Calculated properties

Crystal	Symmetry	Case	Method	Remark	Result	experimental value
LaAt3	-	Br at the At position (BrAt) (2-fold site) in a sheet, 1 out of 24	HSE06	-	theoretical largest spacing between adjacent energy levels near the Fermi level 2.719 eV; theoretical HOMO-LUMO energy gap ΔEHL 2.719 eV	-
MnFeSi	P-62m, no. 189	-	PBEsol	without LO-TO splitting	highest phonon wavenumber at q = 0 (without LO–TO splitting) 463 cm-1	-
Cr2Fe	Fmmm	(001) surface, 11.9 Å film	PBEsol	-	DOS within ~0.2 eV of EF 1.094 states/eV per atom; spin polarisation of the electronic states near the Fermi level 12.88 %; highest spin moment of any atom 1.898 μB	-
Cd4HgS4Se	Imm2, no. 44	(010) surface plane, 4.2 Å thick	HISS	-	ionization energy 6.40 eV	-
La5Pb3S	P63/mcm, no. 193	-	r²SCAN+SOC	-	DOS within ~0.4 eV of EF 0.659 states/eV per atom	-
Pd2TeSe6	P-31m, no. 162	-	PBEsol	doubtful: it relaxed to a cell whose proportions differ from the given one's by over 8%	V/N 20.8 Å³ per atom	-
In2AsSb	I-42d	(110) surface, 6.7 Å film	HSE06	-	theoretical minimum direct band gap 1.102 eV	InAs0.50Sb0.50 (alloy, zinc blende, F-43m): band gap 0.11 eV (film, 5 K, magneto-infrared transmission)
YPt2Al	P63/mmc, no. 194	(11-20) surface plane, 10.8 Å thick	vdW-DF-cx	-	vacuum work function 3.73 eV	-
Ca3YZr2N6	C2/m, no. 12	(010) surface plane, 5.0 Å thick	r²SCAN+D3(BJ)	-	DOS within ~0.2 eV of EF 0.573 states/eV per atom	-
CaAl2Se4	I422, no. 97	(100) surface plane, 11.2 Å thick	SCAN	-	ionization energy 6.42 eV	-
Sr2Pd3AsP2	Immm, no. 71	neutral antisite Sr on the Pd sublattice (SrPd) (site 1 of 4), 32-atom supercell	r2SCAN	-	DOS within ~0.4 eV of EF 0.313 states/eV per atom	-
CaLaZn	I4mm, no. 107	-	PBEsol	without LO-TO splitting	highest phonon wavenumber at q = 0 (without LO–TO splitting) 151 cm-1	-
double perovskite Ba2YOsO6	-	-	PBEsol	not the ground state	net spin moment 0.26 Bohr magnetons per atom	-
Cd2STe	Pmn21, no. 31	(100) surface plane, 6.5 Å thick	HSE06	-	surface energy γ 0.30 J/m2	-
A15 V3Pd	Pm-3n, no. 223	-	MS-PBEl	-	DOS within ~0.4 eV of EF 1.264 states/eV per atom	-
InGa2AlO6	C2/c, no. 15	(110) surface plane, 13.0 Å thick	HSE06	-	theoretical minimum direct band gap 3.740 eV	-
3R-ScAgO2	-	(11-20) surface plane, 9.6 Å thick	r²SCAN+D3(BJ)	-	surface energy γ 1.38 J/m2	-
TiMo2	-	(110) film, approximately 11 Å thick, with Nb on the outermost Ti sites	SOGGA	doubtful	DOS within ~0.2 eV of EF 0.780 states/eV per atom	-
ullmannite-type IrSbSe	-	(001) surface plane, 9.3 Å thick	TASK	-	theoretical minimum direct band gap 0.727 eV	-
La4Cu2O	I4/mmm, no. 139	-	vdW-DF2	doubtful: it includes the strain energy of another functional's geometry	formation enthalpy -1.00 eV/atom	-
Ca4LaSe5	-	(001) film, thickness ≈ 15 Å, indexed as {100} in the underlying cubic cell, Sr substituted for the outermost Ca	SG4	-	DOS within ~0.2 eV of EF 0.158 states/eV per atom	-
Au3Ag2	P4/m	neutral Au vacancy (next to 4 Ag and 8 Au), 30-atom cell, Au-rich	r2SCAN	-	defect formation enthalpy ΔHf 0.67 eV	-
CsRbTe	P4/nmm, no. 129	neutral Te vacancy (VTe), 24-atom supercell	LDA	-	theoretical largest spacing between adjacent energy levels near the Fermi level 1.139 eV; theoretical HOMO-LUMO energy gap ΔEHL 0.369 eV	-
Hf2TaSe6	R-3	sheet, 1 layer	r²SCAN+rVV10	doubtful	DOS within ~0.2 eV of EF 0.424 states/eV per atom	-
K2N2Cl	C2/m, no. 12	(010) surface plane, 10.5 Å thick	HSE06	-	theoretical energy gap 0.00 eV	-
Y2Ir3NiAl4	P-4m2, no. 115	-	TASK	-	DOS within ~0.4 eV of EF 0.475 states/eV per atom	-
CaCo2P2	P4/nmm, no. 129	(100) surface plane, 7.7 Å thick	LDA	-	DOS within ~0.2 eV of EF 0.805 states/eV per atom	-
ScRh6Ga5	Cmmm, no. 65	-	PBEsol	-	softest optical mode frequency at q = 0 (negative if unstable) 98.26 cm-1	-
TiMnCu4In2	P4/mmm, no. 123	Hf at the Ti position (HfTi), 1 out of 4	PBEsol	-	lattice constant a 4.373 Å; unit cell dimension c 6.103 Å; ⟨dNN⟩ (dopant site, 8-fold coordination) 2.711 Å; relative change in volume per atom 1.106 %	-
LuWO4	P2/c, no. 13	Re at the W position (ReW), 1 out of 4	HSE06	doubtful: the cell isn't fully relaxed	DOS within ~0.4 eV of EF 0.009 states/eV per atom; net μ_spin per cell 1 μB; highest spin moment of any atom 1.672 μB	-
Hf2SnS5Se	-	sheet	PBEsol	-	electron affinity (EA) 5.49 eV	-
CdZn2S3	Imm2, no. 44	neutral antisite Zn on the Cd sublattice (ZnCd), 30-atom supercell	HSE06	-	theoretical largest spacing between adjacent energy levels near the Fermi level 2.810 eV; theoretical HOMO-LUMO energy gap ΔEHL 2.810 eV	-